Hg4Mg3Se2Te5 (R3m) was studied in PBE0+SOC, where its average volume per atom equals 32.5 Å^3/atom.
Within r2SCAN, tetragonal AuLiRh₆Pt₄ (I4/mmm, No. 139) is found to have an average volume per atom of 14.4 Å^3/atom.
Within HSE06, rhombohedral Al₃In₂As₃P₂ (R3m, No. 160) is found to have an average volume per atom of 24.0 Å^3/atom.
Within SevenNet-0 (machine-learned potential), monoclinic Pd₃AgTa₂ (Pm, No. 6) is found to have an average volume per atom of 16.4 Å^3/atom.
Within HSE06, NaCaLuH6 (P-6) (at 2.5 GPa) is found to have an average volume per atom of 10.4 Å^3/atom.
orthorhombic CaAu (Cmcm, No. 63) was studied in BEEF-vdW (remark: doubtful: it relaxed to a cell whose proportions differ from the given one's by over 8%), where its average volume per atom equals 29.6 Å^3/atom.
Within PBEsol, orthorhombic WTi (Cmm2, No. 35) is found to have an average volume per atom of 15.9 Å^3/atom.
When P (P-1) at ambient pressure is measured, the volume is 26.47 Å³/atom (158 K, diffraction). white P (P-1) (at 1 GPa) was studied in HSE06+D3(BJ), where its average volume per atom equals 21.7 Å^3/atom.
Experimentally, unstrained ZnO (P63mc) has a volume of 11.90 Å³/atom (293 K, diffraction). wurtzite ZnO (P63mc) (-2% biaxial strain in the (10-10) plane) was studied in LDA, where its average volume per atom equals 11.3 Å^3/atom.
WAlC2 (P3m1) was studied in TM, where its average volume per atom equals 12.5 Å^3/atom.
Within PBEsol, cubic Cr₂WV (Fm3̄m, No. 225) is found to have an average volume per atom of 12.7 Å^3/atom.
In the lab, Sb2Se3 (Pnma) shows a volume of 27.09 Å³/atom (diffraction). Within SevenNet-0 (machine-learned potential), orthorhombic diantimony triselenide (Fdd2, No. 43) (remark: doubtful: it relaxed to a cell whose proportions differ from the given one's by over 8%) is found to have an average volume per atom of 31.4 Å^3/atom.
Within HSE06, BeZn2CdSeTe3 (Pm) (at 4 GPa) is found to have an average volume per atom of 25.4 Å^3/atom.
Within PBEsol, orthorhombic Zn₅AlV₂ (C222, No. 21) is found to have an average volume per atom of 14.2 Å^3/atom.
tetragonal Ru₃Nb₂Y (P4/mmm, No. 123) was studied in r2SCAN, where its average volume per atom equals 17.3 Å^3/atom.
orthorhombic Al₃Co₆Cr₂V (Immm, No. 71) was studied in PBEsol, where its average volume per atom equals 11.3 Å^3/atom.